L10 FePt in P4/mmm, at 20 GPa / vdW-DF2 / density of electronic states g(E) within roughly 0.2 eV on either side of the Fermi level 0.580 states/eV per atom / average vF 5.549 10⁵ m/s / spin polarization near the Fermi level -36.09 % / highest spin magnetic moment among all atomic sites 2.831 μB [measured: FePt (P4/mmm): ordered moment 2.8 μB (for Fe, by neutron diffraction, on a bulk sample)]
trigonal AlB₃N₂P₂ in P3m1, 1 GPa / DFT (PBE) / density of electronic states g(E) within roughly 0.2 eV on either side of the Fermi level 0.159 states/eV per atom
rock-salt SiC / DFT (PBEsol) / density of electronic states g(E) within roughly 0.2 eV on either side of the Fermi level 0.150 states/eV per atom / average vF 5.142 10⁵ m/s
Ge4Sn in I-4m2 / DFT-LDA / density of electronic states g(E) within roughly 0.2 eV on either side of the Fermi level 0.029 states/eV per atom / Hill shear modulus 44.53 GPa / E_VRH 108.5 GPa / single-crystal elastic constant C11 127.8 GPa / single-crystal elastic constant C12 23.22 GPa / single-crystal elastic constant C13 42.02 GPa
Nb₂CIn MAX phase / r2SCAN meta-GGA / density of electronic states g(E) within roughly 0.2 eV on either side of the Fermi level 0.428 states/eV per atom
orthorhombic WCrGe₂Si₂ in Amm2, (001)-plane biaxial strain: +3%, cell clamped out of plane / DFT (PBE) (remark: doubtful) / density of electronic states g(E) within roughly 0.2 eV on either side of the Fermi level 0.192 states/eV per atom
L10 NiFe / DFT (PBEsol) / density of electronic states g(E) within roughly 0.2 eV on either side of the Fermi level 0.626 states/eV per atom / average vF 4.631 10⁵ m/s / spin polarization near the Fermi level -31.06 % / Hill shear modulus 104.7 GPa / E_VRH 268.6 GPa / single-crystal elastic constant C11 385.3 GPa
NbS2, sheet / GFN1-xTB (tight binding) / density of electronic states g(E) within roughly 0.2 eV on either side of the Fermi level 1.478 states/eV per atom
TaCo2Ag in Fm-3m / RPBE (remark: doubtful) / density of electronic states g(E) within roughly 0.2 eV on either side of the Fermi level 0.418 states/eV per atom
orthorhombic ZrTiSi₂ in Cmmm / vdW-DF-cx / density of electronic states g(E) within roughly 0.2 eV on either side of the Fermi level 0.536 states/eV per atom
WNiAl3 in I4mm / DFT (PBE) / density of electronic states g(E) within roughly 0.2 eV on either side of the Fermi level 0.637 states/eV per atom
rhombohedral Ti₂Zr₂MoC₅ in R3m, biaxially strained by +3% in the (0001) plane / r2SCAN meta-GGA / density of electronic states g(E) within roughly 0.2 eV on either side of the Fermi level 0.252 states/eV per atom
orthorhombic MgW in Cmmm, biaxially strained by +1.5% in the (001) plane / DFT (PBE) / density of electronic states g(E) within roughly 0.2 eV on either side of the Fermi level 0.551 states/eV per atom / average vF 4.973 10⁵ m/s / ΔE vs. the undeformed cell 8.806 meV atom⁻¹ / average in-plane stress (σxx + σyy)/2 (tensile > 0) 5.323 GPa
hexagonal TaWS₄ in P-6m2 / DFT (PBE) / density of electronic states g(E) within roughly 0.2 eV on either side of the Fermi level 0.386 states/eV per atom
orthorhombic IrCuAl₄ in Cmmm / DFT (PBEsol) / density of electronic states g(E) within roughly 0.2 eV on either side of the Fermi level 0.374 states/eV per atom
tetragonal CoNiAl₂ in P4/mmm / DFT (PBEsol) / density of electronic states g(E) within roughly 0.2 eV on either side of the Fermi level 0.538 states/eV per atom / average vF 4.219 10⁵ m/s / spin polarization near the Fermi level 13.72 % / highest spin magnetic moment among all atomic sites 0.458 μB
hexagonal SbVSe₄ in P-6m2 / DFT-LDA / density of electronic states g(E) within roughly 0.2 eV on either side of the Fermi level 0.633 states/eV per atom / spin polarization near the Fermi level -19.36 % / highest spin magnetic moment among all atomic sites 0.575 μB
rhombohedral TaVC₂ in R-3m / r2SCAN meta-GGA / density of electronic states g(E) within roughly 0.2 eV on either side of the Fermi level 0.396 states/eV per atom / average vF 5.024 10⁵ m/s
tetragonal ZrMoSe₈ in P422 / DFT-LDA / density of electronic states g(E) within roughly 0.2 eV on either side of the Fermi level 0.305 states/eV per atom
SnPb3 in P-4m2 / SCAN / density of electronic states g(E) within roughly 0.2 eV on either side of the Fermi level 0.232 states/eV per atom
cubic YPt₃B in Pm-3m / DFT (PBEsol) / density of electronic states g(E) within roughly 0.2 eV on either side of the Fermi level 0.589 states/eV per atom
orthorhombic Co₃Pd₂Ge₂Si₃ in Cmmm, 8 GPa / DFT (PBE) / density of electronic states g(E) within roughly 0.2 eV on either side of the Fermi level 0.655 states/eV per atom
hexagonal Cr₄GaInC₂ in P-6m2, in the Cr₄GaAlC₂ lattice / DFT-LDA / density of electronic states g(E) within roughly 0.2 eV on either side of the Fermi level 0.750 states/eV per atom
orthorhombic Ta₂NbSi₆ in C222 / SCAN / density of electronic states g(E) within roughly 0.2 eV on either side of the Fermi level 0.340 states/eV per atom